Computed values

1. AgVF6 (space group R-3): GW (G0W0 from PBE) theoretical widest gap in the density of states around EF 2.815 eV, theoretical occupied-unoccupied gap 2.815 eV
2. Al6P5As (space group C222), point defect Hg_Al (next to 1 As and 3 P), 1 in 24: HSE06 theoretical widest gap in the density of states around EF 1.942 eV, theoretical occupied-unoccupied gap 0.000 eV
3. MgCdZn6S8 (space group P-42m): DD-RSH-CAM theoretical widest gap in the density of states around EF 3.912 eV, theoretical occupied-unoccupied gap 3.912 eV
4. perovskite CsCaH3 (space group Pm-3m): AM05 theoretical widest gap in the density of states around EF 3.015 eV, theoretical occupied-unoccupied gap 3.015 eV
5. wurtz-kesterite Li2ZnSnS4: HSE06 theoretical widest gap in the density of states around EF 3.417 eV, theoretical occupied-unoccupied gap 3.417 eV; vs measured: band gap = 2.87 eV (powder, diffuse reflectance)
6. fergusonite GdNbO4, substitutional vanadium on the niobium site, 1 in 4: HSE06 theoretical widest gap in the density of states around EF 4.749 eV, theoretical occupied-unoccupied gap 4.749 eV, total magnetic moment per cell 28 μB, maximum local spin moment 6.949 μB; vs measured: GdNbO4 (C2/c): optical gap = 4.93 eV (from a fit that allows for excitons, at an unstated temperature, by diffuse reflectance, on a powder)
7. K3LaBr6 (space group R-3), Sr substituting for K (site 1 of 2), 1 in 12: HSE06 theoretical widest gap in the density of states around EF 5.402 eV, maximum local spin moment 0.106 μB
8. Ge3Si11 (space group Cm): evGW0@PBEsol theoretical widest gap in the density of states around EF 0.882 eV, theoretical occupied-unoccupied gap 0.882 eV
9. LiScTi2O6 (space group Pmc21), neutral point defect V_Li, 40-atom cell: DD-r2SCANH (remark: doubtful) theoretical widest gap in the density of states around EF 2.521 eV
10. rhombohedral CdSnO3, point defect Rh_Sn, 1 in 8: HSE06 (remark: doubtful) theoretical widest gap in the density of states around EF 1.794 eV; vs measured: undoped CdSnO3 (ilmenite, R-3): band gap = 3.07 eV
11. Al2O3 (space group Pm), point defect Sn_Al (site 6 of 6), 1 in 12: HSE06 (remark: doubtful: a hybrid seldom loses a moment, so this one has probably kept a false state from its start) theoretical widest gap in the density of states around EF 3.916 eV, theoretical occupied-unoccupied gap 0.000 eV, total magnetic moment per cell 0.000 μB, maximum local spin moment 0.000 μB; vs measured: undoped Al2O3 (α (sapphire), R-3c): band gap = 8.8 eV
12. Mg2Cd3ZnSe6 (space group Cm), neutral point defect V_Mg (site 1 of 2), 36-atom cell: HSE06 theoretical widest gap in the density of states around EF 1.862 eV, theoretical occupied-unoccupied gap 0.000 eV, maximum local spin moment 0.319 μB